Computed values

tetragonal CoNiSi₄ (P4/mmm), +2% uniaxial strain along [001] / GGA-PBE / mean transverse strain: -0.739 %
trigonal ScLuO₃ (P3m1) / B3LYP / calculated smallest direct gap: 6.043 eV
tetragonal Sr₂BiNbO₆ (P4/mmm) / SevenNet-l3i5 (machine-learned potential) / volume: 15.6 Å³/atom
MoTe₂, two-dimensional crystal / HSE / ionization potential: 5.23 eV
tetragonal Cs₂S (P4₂/mnm) / PET-OMat-S+D3(BJ) (machine-learned potential) / volume: 53.6 Å³/atom [lab value: Cs2S (Pnma): volume = 39.93 Å³/atom (diffraction)]
rhombohedral W₄Mo (R3̄m) / EAM (force field) / lowest optical phonon at the zone centre (negative if imaginary): 144.5 cm⁻¹
trigonal SiSn (P3m1) / GFN1-xTB (tight binding) / bulk modulus: 51 GPa
orthorhombic Ge₃N₂O₃ (Cmc2₁) / SCAN / hole mass (harmonic mean over directions): 1.012 m_e
GeSb2Te4, sheet, -1% biaxial strain in its plane / HSE (remark: doubtful) / electron affinity: 4.03 eV
orthorhombic NbWMo₂Se₈ (Imm2) / PBE+D3(BJ) / volume: 20.0 Å³/atom
rhombohedral V₂Mo₂O₁₁ (R3̄m) / PBE+D3(BJ) / calculated band gap: 0.74 eV
YCd3 (Fm-3m), at 4 GPa / r²SCAN (remark: without LO-TO splitting) / highest zone-center phonon: 174 cm-1